[r2SCAN+U] triclinic Li2FeW2O8 in #2: compression modulus = 110 GPa
[DFT-r2SCAN] NbVO4 in Pbcn: compression modulus = 230 GPa
[DFT-r2SCAN] perovskite CdHfO3: compression modulus = 189 GPa
[DFT-r2SCAN] Gd2S3-type Y2O3 in Pnma: compression modulus = 156 GPa; vs expt.: Y2O3 (C-type cubic bixbyite, Ia-3): bulk modulus = 147 GPa (powder, high-pressure XRD)
[DFT-r2SCAN] orthorhombic MgSe2O5 in #60: compression modulus = 64 GPa
[DFT-r2SCAN] orthorhombic Ti3MoIr2 in #65: compression modulus = 228 GPa
[DFT-r2SCAN] cubic Co2InGe in #225: compression modulus = 150 GPa
[r2SCAN+U] triclinic Bi4MnFe3O12 in #1: compression modulus = 106 GPa
[DFT-r2SCAN] orthorhombic LaCo2Ga5 in #71: compression modulus = 94 GPa
[DFT-r2SCAN] fluorite-type ScH2 in Fm-3m: compression modulus = 101 GPa; vs expt.: bulk modulus = 114 GPa
[DFT-r2SCAN] monoclinic FeSiB in #12: compression modulus = 212 GPa
[DFT-r2SCAN] rhombohedral Na4Pt3O8 in #166: compression modulus = 99 GPa